Computed values

Within DFT-PBEsol, Rh$_{3}$W(0001) in P6$_{3}$/mmc, hexagonal (thickness t = 4.4 Å) is found to have a DOS within ~0.2 eV of E$_{F}$ of 1.385 states/eV per atom.
A neutral S interstitial in Mo4S3Se5 in P3m1 (36-atom cell, from the pure elements) was studied in DFT (LDA) (remark: doubtful: it includes the strain energy of another functional's geometry), where its E$_{f}$ equals 0.7 eV.
A neutral Hf-on-Ti antisite defect (site 2 of 2) in HfO$_{8}$Ti$_{2}$V in Pm, monoclinic (simulation box of 24 atoms) was studied in DFT-PBEsol, where its total spin moment m$_{s}$ of the cell equals 2 μB and its max. atomic spin moment m$_{s}$ equals 0.766 μB.
A neutral H interstitial in InGa3N4 in Amm2 (under -0.5% of biaxial strain in the (010) plane ({110} on the underlying cubic axes), 32-atom cell, from the pure elements) was studied in SCAN (remark: doubtful: it includes the strain energy of another functional's geometry), where its E$_{f}$ equals 1.7 eV.
As measured, In (I4/mmm) has a volume of 26.14 Å³/atom (diffraction). bcc In was studied in DFT-PBEsol, where its average volume per atom equals 26 Å3/atom.
Bi substituting for Te in WMoS3Te in P3m1 (1 in 4) was studied in r2SCAN+rVV10, where its calculated largest energy gap near the Fermi level equals 0.400 eV and its calculated ε(lowest unoccupied) − ε(highest occupied) equals 0.000 eV.
When PdSe2 (puckered pentagonal layered, Pbca) is measured, the work function is 4.88 eV (film, 20 layers, Kelvin probe force microscopy). pyrite-type PdSe$_{2}$(100) (thickness t = 6.2 Å) was studied in DFT-PBE, where its work function equals 5.1 eV.
Within DFT (r2SCAN), Cu3Au-type CdPt$_{3}$(111) (thickness t = 11.5 Å) is found to have a surface energy γ of 1.3 J/m².